Computed values

compound	space group	case	functional	remark	result	experimental value
CeAgAs2	P4/nmm	neutral Ce vacancy, 32-atom cell	PBEsol	doubtful	total spin magnetic moment of the cell 0.000 μB	-
tetragonal Ag₂Se₄W	I4̄2m	atomically thin sheet, 1 layer	r²SCAN+rVV10	-	electron affinity (EA) 3.99 eV	-
tetragonal AgRuScZr	P4mm	(110) surface plane, 6.7 Å film	HSEsol+SOC	-	E_vac − E_F 4.02 eV	-
monoclinic Mo₃STe₇Ti	Pm	Mo_{Te}⁰ (site 4 of 7), 24-atom cell	rVV10	-	DOS within ~0.4 eV of E_F 0.595 states/eV per atom	-
Nb₃Te₈V	-	Sb_{Te} (next to 2 Nb and 1 V) in a sheet, 4.17% Sb	HSE06	not the ground state; doubtful: this k-mesh is coarse for a metal	E_vac − E_F 4.90 eV	-
monoclinic ordered GeSe₀.₂₅Te₀.₇₅	P2/c	(010) surface plane, 16.5 Å film	r²SCAN	-	E_vac − E_VBM 4.55 eV	-
Ca6AuSb2	P-62m	(10-10) surface, 7.1 Å film	HISS	-	calculated electronic band gap 0.00 eV	-
trigonal C₃Si₅	P3m1	(112̄0) surface plane, 7.9 Å film	HSE03	-	calculated electronic band gap 0.00 eV	-
Pt8Ge	I4/mmm	(100) surface, 4.1 Å film	SCAN+rVV10	-	DOS within ~0.2 eV of E_F 1.815 states/eV per atom	-
Sr2Cu4GaSn3	P-4m2	neutral Ga-on-Sn antisite (4-fold site), 30-atom cell, from the pure elements	TM	doubtful: it includes the strain energy of another functional's geometry	E_f 0.35 eV	-
CsCl-type CuGd	-	(110) surface plane, 12.2 Å film	HSEsol	-	E_vac − E_F 3.16 eV	-
monoclinic Bi₂In₂Sn	C2/m	Mg_{In} (2-fold site), 1 in 12	MACE-MPA-0 (machine-learned potential)	doubtful	substitutional energy -0.15 eV	-
triclinic Mo₂OsTe₄	P1̄	-	r²SCAN	-	effective mass of electrons 0.75 m₀	-
orthorhombic Rh₅Sn	Cmmm	-	SevenNet-l3i5 (machine-learned potential)	-	lowest zone-center optical phonon frequency (negative if imaginary) 74.50 cm⁻¹	-
tetragonal Au₂BaGaMg	I4̄m2	(100) surface plane, 8.9 Å film	BEEF-vdW	doubtful: it includes the strain energy of another functional's geometry	surface energy per unit area 0.72 J m⁻²	-
monoclinic Se₁₀SnZr₄	C2/m	-	HSE12s	-	calculated smallest direct gap 1.331 eV	-
trigonal In₅N₆Sc	P31m	-	N12	-	calculated largest spacing between adjacent energy levels near the Fermi level 0.838 eV; calculated gap between the highest occupied and lowest unoccupied levels 0.838 eV	-
orthorhombic O₁₆Sn₃TiZr₄	Pmm2	-	PBEsol	-	hole effective mass (harmonic mean over directions) 2.078 m₀; highest Γ-point phonon frequency of the simulation cell 788.0 cm⁻¹	-
monoclinic Fe₅O₈	C2/m	-	MACE-MPA-0 (machine-learned potential)	-	isotropic shear modulus μ (Hill approximation) 49.26 GPa; isotropic Young's modulus in the Voigt–Reuss–Hill (VRH) scheme 133.1 GPa; Poisson's ratio (Hill) 0.351; longitudinal sound velocity v_l (polycrystalline) 6.777 km s⁻¹; aggregate shear-wave velocity V_S 3.244 km s⁻¹; Θ_D (elastic) 486.7 K	-
monoclinic InNaSeTe	Cc	Bi_{Te}, 1 in 8	PBEsol	-	substitutional energy 1.51 eV	-
trigonal Br₆Li₂Re	P3̄1m	atomically thin sheet, 2 layers	PBEsol	not the ground state	calculated electronic band gap 0.89 eV	-
monoclinic Sb₆Y₅Zr	C2/m	(010) surface plane, 6.4 Å film	r²SCAN	-	DOS within ~0.2 eV of E_F 0.576 states/eV per atom	-
MnPt2Ni9	-	(0001) film, about 12 Å thick ({111} on the underlying cubic axes)	HSE06	-	E_vac − E_F 4.42 eV	-
epsilon-Cu3Sn	Pmmn	(001) surface, 9.6 Å film	HSEsol	-	calculated electronic band gap 0.00 eV	bulk Cu3Sn (Cmcm): band gap 0 eV (metallic, no gap)
monoclinic Al₅S₆	C2/m	-	PET-MAD-S 1.6 (machine-learned potential)	-	volume 17.4 A^3/atom	-
τ-AlMn	P4/mmm	Ta_{Mn}, 1 in 16	HSE06	doubtful	substitutional energy -0.14 eV	-
cubic ordered W₀.₂₅Mo₀.₇₅	Fm3̄m	Re_{Mo} (next to 8 Mo), 1 in 24	PBEsol	-	calculated gap between the highest occupied and lowest unoccupied levels 0.000 eV	-
tetragonal Mn₃NiSn₈	P422	-	MACE-MPA-0 (machine-learned potential)	not the ground state	incompressibility 56 GPa	-
tetragonal Fe₂GaNi	I4/mmm	-	BEEF-vdW	-	calculated electronic band gap 0.00 eV	-
tetragonal Co₂Y₃Zn	P4/mmm	(110) surface plane, 7.1 Å film	r²SCAN	doubtful	E_vac − E_F 3.48 eV	-
tetragonal BiLu₂O₂	I4/mmm	-	PBEsol	-	volume 18.6 A^3/atom	-
triclinic Ga₃In₄P₃Sb₄	P1	Mg_{In} (site 2 of 4), 1 in 8	r²SCAN	-	lattice parameter a 4.215 Å; lattice constant b 9.711 Å; unit cell dimension c 10.63 Å; average nearest-neighbor distance at the 4-coordinate dopant site 2.744 Å; lattice volume change on a per-atom basis -0.678 %	-